Compound; Space group; Case; measured; Method; Remark; Result
SrPb2Te3; P-3m1, No. 164; -; -; r²SCAN; -; "harmonic mean of the directional hole effective masses 0.267 mₑ; Hill-averaged shear modulus GH 23.60 GPa; VRH Young's modulus 59.07 GPa; single-crystal elastic constant C11 68.91 GPa; single-crystal elastic constant C12 18.94 GPa"
C8H32N4O16P4; I-4, No. 82; P = 1 GPa; -; r²SCAN; doubtful; harmonic mean of the directional hole effective masses 8.204 mₑ
Cd2HgZnTe4; Cm, No. 8; -; -; PBEsol; -; harmonic mean of the directional hole effective masses 0.081 mₑ
magnesium tetraboride; Pnma, No. 62; +1.2% equibiaxial strain in (001); -; mBJ; -; harmonic mean of the directional hole effective masses 0.251 mₑ
CO2; Pbcn; -; -; r²SCAN; doubtful; harmonic mean of the directional hole effective masses 3.703 mₑ
Al6AsP5; Cm, No. 8; +2% strain applied along the [001] axis; -; PBEsol; -; "harmonic mean of the directional hole effective masses 0.328 mₑ; elastic strain energy 3.043 meV/atom; uniaxial stress (+ tensile, − compressive) 2.390 GPa"
CeNF; R-3m; +3.6% shear strain between [1-100] and [0001]; -; HSE06; doubtful; harmonic mean of the directional hole effective masses 1.178 mₑ
C12H14N4O6Zn; P-1, No. 2; -; -; SG4; doubtful; harmonic mean of the directional hole effective masses 2.959 mₑ
TlHCl2; P21/m, No. 11; -; -; rev-vdW-DF2; doubtful; harmonic mean of the directional hole effective masses 0.978 mₑ
orthorhombic germanium monosulfide; -; [100], [010] shear strain component = +1.8%; unstrained GeS (orthorhombic layered, Pnma): hole mass 1.59 m_e (along b, 77 K, ARPES); LDA; -; harmonic mean of the directional hole effective masses 1.147 mₑ
FrKLaAgCl6; F-43m, No. 216; -; -; TM; -; "harmonic mean of the directional hole effective masses 0.931 mₑ; median optical excitation energy 8.553 eV"
TlRbLi2TeSe; Pm, No. 6; -; -; r²SCAN; -; harmonic mean of the directional hole effective masses 0.616 mₑ